First-principles data

r2SCAN+rVV10 gives Ti2WPd (Immm) a V/N of 15 Å^3/atom.
vdW-DF-cx gives W2IrRh (I4/mmm) a V/N of 15 Å^3/atom.
r2SCAN+D4 gives MgIn2Se2Te2 (P1) a V/N of 32 Å^3/atom.
PET-MAD-S 1.6 (machine-learned potential) gives Pt2AgAu (P2/m) a V/N of 16 Å^3/atom.
DFT (PBEsol) gives ReCoB2 (Amm2) a V/N of 9 Å^3/atom.
r2SCAN meta-GGA predicts that TaNbN2 (P-62m) has a V/N of 11 Å^3/atom.
PET-OMAD-S (machine-learned potential) gives TiV2TaC4 (Pmm2) a V/N of 10 Å^3/atom.
r2SCAN meta-GGA predicts that ScInAl2N4 (P2/m) (P = 6 GPa) has a V/N of 10 Å^3/atom.
r2SCAN meta-GGA gives CaScLi2Ga2 (P-3m1) (+1.5% biaxial strain in the (0001) plane) a V/N of 21 Å^3/atom.
optB88-vdW gives ZrPt2S2Te4 (P3m1) (P = 1.5 GPa) a V/N of 24 Å^3/atom.
vdW-DF2 gives MnCoNi4 (Pmm2) (P = 5 GPa) a V/N of 12 Å^3/atom.
PBEsol+D3 predicts that In2AlGaSe4 (C2) (remark: doubtful: it relaxed to a cell whose proportions differ from the given one's by over 8%) has a V/N of 24 Å^3/atom.
DFT (PBEsol) predicts that KScCdF6 (P312) has a V/N of 17 Å^3/atom.
As measured, K3AlP2 (P-1) has a volume of 29.67 Å³/atom (diffraction). r2SCAN meta-GGA gives K3AlP2 (Ibam) a V/N of 29 Å^3/atom.
rigid-ion Morse (force field) predicts that Mg2Zn3O5 (I-4m2) (P = 6 GPa) has a V/N of 11 Å^3/atom.
PET-OMAD-S (machine-learned potential) gives TiNiGe (Pnma) a V/N of 13 Å^3/atom.
Experiment gives AlAsO4 (P3121) a volume of 13.66 Å³/atom (diffraction). r2SCAN meta-GGA predicts that AlAsO4 (F-43m) has a V/N of 20 Å^3/atom.
WC predicts that YAgAs (P63/mmc) has a V/N of 20 Å^3/atom.
MS0 gives IrNiCu (I4mm) a V/N of 12 Å^3/atom.
r2SCAN meta-GGA gives La2PtAuZn4 (Amm2) a V/N of 20 Å^3/atom.
r2SCAN meta-GGA predicts that TiMo4AlC2 (P-6m2) has a V/N of 13 Å^3/atom.
HSE12 gives Mo2NbSi2 (P4/mbm) a V/N of 15 Å^3/atom.
In experiments on BiNbO4 (P-1), the volume is 13.55 Å³/atom (diffraction). MACE-MPA-0 (machine-learned potential) gives BiNbO4 (I41/a) a V/N of 14 Å^3/atom.
In experiments on Ca3GeO (Pm-3m), the volume is 21.14 Å³/atom (diffraction). SOGGA11 predicts that cubic antiperovskite Ca3GeO (Pm-3m) has a V/N of 22 Å^3/atom.